Q: What does HSE06 give for trigonal AgRuTaO6 [No. 149]?
A: The calculated band gap is 0.28 eV.

Q: What does G0W0@r2SCAN give for Ag2GeS3 [Cmc21] (on the r2SCAN structure)?
A: The calculated band gap is 1.89 eV.
Measurements on it find a band gap of 1.98 eV (optical absorption edge).

Q: What does HSE06 give for rhombohedral Ba4LuMn3O12 [No. 166]?
A: The calculated band gap is 0.21 eV.

Q: What does GW (G0W0@r2SCAN) give for monoclinic CuP2 [No. 14]?
A: The calculated band gap is 1.44 eV.
In the lab, it shows a band gap of 1.51 eV (optical absorption edge at room temperature).